{"formula": "ordered Cd0.5Zn0.5O", "sg": "Cm", "case": "+1% uniaxial strain along [010], other dimensions held", "xc": "PBE", "energy relative to the unstrained structure [meV/atom]": 0.601, "stress along the uniaxial loading direction (positive for tension) [GPa]": 1.533}
{"formula": "β-Nb3Br8", "case": "+2% biaxial strain in the (0001) plane", "xc": "LDA", "remark": "doubtful: the gap is so narrow that the bands may be crossed or inverted", "calculated minimum direct band gap [eV]": 0.069, "experimental value": "unstrained Nb3Br8 (layer-dimerized low-temperature phase, R-3m): optical gap = 0.37 eV (single crystal, FTIR transmission spectroscopy)"}
{"formula": "SnF2Br2", "sg": "Cmmm", "xc": "HSE06", "calculated Eg [eV]": 2.61}
{"formula": "potassium tin oxide K2SnO2", "sg": "Immm", "xc": "AM05", "lowest zone-center optical phonon frequency (negative if imaginary) [cm-1]": -292.4}
{"formula": "barium titanium tin oxide Ba2TiSnO6", "sg": "Fm-3m", "xc": "PBE", "V/N [Å3/atom]": 13.9}
{"formula": "MoReS3Se", "sg": "P-6m2", "case": "+3% biaxial strain in the (0001) plane", "xc": "PBE+D3(BJ)", "a-axis length [Å]": 3.232, "lattice constant c [Å]": 24.09, "calculated density [g/cc]": 6.970, "mean nearest-neighbor separation [Å]": 2.427, "shortest bond length from S to its first coordination sphere [Å]": 2.370, "longest S–neighbour distance in the first coordination sphere [Å]": 2.421}
{"formula": "PbMg4P2As2", "sg": "P4/mmm", "xc": "r2SCAN", "V/N [Å3/atom]": 24.5}
{"formula": "ruthenium oxide RuO4", "sg": "C2/c", "xc": "r²SCAN+rVV10", "effective mass of electrons [m_e]": 2.36}
{"formula": "ordered In0.5Al0.5N", "sg": "Cm", "case": "+3.6% uniaxial strain along [010]", "xc": "LAK", "orientationally averaged effective hole mass (harmonic average) [m_e]": 0.591}
{"formula": "Ti3Pt3GeSi2", "sg": "P-62m", "xc": "WC", "remark": "doubtful: it includes the strain energy of another functional's geometry", "formation energy per atom [eV per atom]": -0.92}
{"formula": "W2SnReS8", "sg": "P3m1", "xc": "SevenNet-l3i5 (machine-learned potential)", "remark": "doubtful: it includes the strain energy of another functional's geometry", "formation energy per atom [eV per atom]": -0.43}
{"formula": "sodium lanthanum tin oxide Na2La2Sn3O10", "sg": "I4/mmm", "xc": "r2SCAN", "formation energy per atom [eV per atom]": -2.34}
{"formula": "Fe-Ir-Pd-Ni compound FeIrPdNi", "sg": "Pmmm", "xc": "MACE-MPA-0 (machine-learned potential)", "lowest zone-center optical phonon frequency (negative if imaginary) [cm-1]": 116.7}
{"formula": "ordered Ta0.5Nb0.5Co3", "sg": "P4/mmm", "xc": "SevenNet-0 (machine-learned potential)", "C44 [GPa]": 81.14}
{"formula": "Y2Ca2CSb2", "sg": "P-6m2", "case": "on the lattice of Ca2Y2CAs2", "xc": "AM05", "remark": "doubtful", "near-Fermi-level density of states (DOS, window half-width ≈ 0.2 eV) [states/eV per atom]": 0.125}
{"formula": "Pt7TiSi5Ge3", "sg": "Pm", "case": "+2.25% uniaxial strain along [100], other dimensions held", "xc": "PBE", "near-Fermi-level density of states (DOS, window half-width ≈ 0.4 eV) [states/eV per atom]": 0.419}
{"formula": "HfZrO4", "sg": "P-4m2", "case": "at 20 GPa", "xc": "LDA+U", "calculated Eg [eV]": 4.13}
{"formula": "iron nickel bismuth oxide FeNiBi2O8", "sg": "Imm2", "xc": "r2SCAN", "highest spin moment of any atom [μ_B]": 3.870}
{"formula": "copper nickel bromide CuNiBr4", "case": "free-standing 2D crystal", "xc": "PBEsol", "remark": "doubtful", "E_vac − EF [eV]": 5.93}
{"formula": "Ti-W compound TiW", "sg": "Cmmm", "case": "+3% biaxial strain in the (010) plane", "xc": "PBE", "near-Fermi-level density of states (DOS, window half-width ≈ 0.2 eV) [states/eV per atom]": 1.534, "Fermi velocity averaged over the Fermi surface [10⁵ m/s]": 3.710, "energy relative to the unstrained structure [meV/atom]": 22.80, "mean in-plane stress (negative in compression) [GPa]": 7.185}
{"formula": "zirconium carbide ZrC", "sg": "P63/mmc", "case": "at 5 GPa", "xc": "PBE", "V/N [Å3/atom]": 12.7, "experimental value": "ZrC (Fm-3m) at ambient pressure: volume = 12.98 Å³/atom (298 K, diffraction)"}
{"formula": "Nb2TaCN2", "sg": "P3m1", "xc": "MACE-MPA-0 (machine-learned potential)", "V/N [Å3/atom]": 11.2}
{"formula": "AlGaAsSb", "sg": "R3m", "case": "-2% uniaxial strain along [0001]", "xc": "PBEsol", "calculated minimum direct band gap [eV]": 0.440}
{"formula": "In6Se7", "sg": "P21/m", "xc": "PBEsol", "formation energy per atom [eV per atom]": -0.48}